First-principles data

Formula, Symmetry, Case, lab value, Method, Remark, Magnetic moment [μB/atom]
TiAl3-type Pt3V, -, -, "saturation moment per atom 0.025 μB (4.2 K, high-field magnetization to 150 kOe)", PBE, not the ground state, 0.16
AlMoCo6, P4/mmm, -, -, PBE, -, 0.16
NaVSe2, R-3m, on the lattice of NaInSe2, -, HSE06, -, 0.50
Cd3Mn2Te5, R-3m, +2.25% uniaxial strain along [11-20], -, PBE, not the ground state, 0.93
lacunar spinel AlMo4S8, #216, (001) in-plane biaxial strain of +0.75%, -, PBEsol, -, 0.04
Ni2CoMn, #47, -0.5% axial strain in the [001] direction, -, AM05, -, 0.00
PbEuSeTe, #160, (0001) in-plane biaxial strain of +1.5%, -, PBEsol, -, 1.75
Fe2CaOS2, #59, -, -, PBEsol, -, 1.11
fcc Ni, -, ferromagnetic order, "Ni (fcc, Fm-3m): saturation moment per atom 0.61 μB (0 K)", PBE, -, 0.64
Heusler MoCo2Si, Fm-3m, -, -, vdW-DF-cx, -, 0.36
NiFeMnO4, #74, -, -, vdW-DF2, -, 0.14
SnFeRbO4, #159, -, -, PBE+U, -, 0.00